Mo1 S1 Te1, 2D slab; DFT-HSE06 (remark: doubtful); E_vac − E_CBM: 3.15 eV
orthorhombic Ag1 Au1 Pd1 Sn1 (#31); DFT-PBEsol; average DOS within approximately ±0.4 eV of the Fermi level: 0.377 states/eV per atom
In1 Sb1 Se1 Te2, 2D slab; PBE+D3(BJ); unit-cell parameter a: 4.173 Å; average nearest-neighbor distance ⟨dNN⟩: 2.930 Å; vertical distance between the top and bottom atoms: 6.816 Å
tantalum disulfide, 2D slab, parallel-stacked bilayer with S directly above non-interfacial S; DFT (LDA); average DOS within approximately ±0.2 eV of the Fermi level: 0.494 states/eV per atom; interlayer binding energy Eb of the two sheets: 0.316 J m⁻²
cubic barium titanate; PET-OMat-S (machine-learned potential); volume per atom: 13.1 Å^3/atom; vs experiment: volume = 13.14 Å³/atom (298 K, diffraction)
AlGaAs2 (P3m1), 1 + 1 superlattice; HSE06@PBE; calculated band gap Eg: 1.47 eV
monoclinic Fe1 Mg1 O8 S2 (#12), superlattice period 1 + 1; MACE-MPA-0 (machine-learned potential); G_VRH: 37.28 GPa; Young's modulus (Voigt–Reuss–Hill average): 93.57 GPa; highest Γ-point phonon frequency of the simulation cell: 1162 cm^-1; ν (Hill average): 0.255; longitudinal wave velocity of the polycrystalline aggregate: 6.024 km/s; transverse sound velocity vt of the polycrystalline aggregate: 3.455 km/s
Al2 S1 Se1, 2D slab, bilayer, 180° twist, Se on top of S; DFT-HSE06; calculated lowest direct band-gap energy E_dir: 3.334 eV
orthorhombic Ge1 Si1 Ta2 (#25); DFT-PBE; heat of formation: -0.21 eV/atom
hexagonal C1 Pb2 Sn1 (#186); TPSS; average DOS within approximately ±0.4 eV of the Fermi level: 0.524 states/eV per atom
tin disulfide, 2D slab, parallel bilayer, S-on-S stacking; PBE+D3(BJ); ionization energy: 6.75 eV
orthorhombic Hf1 O4 V1 (#65), superlattice period 1 + 1; DFT-r2SCAN; magnetic moment per atom: 0.17 Bohr magnetons per atom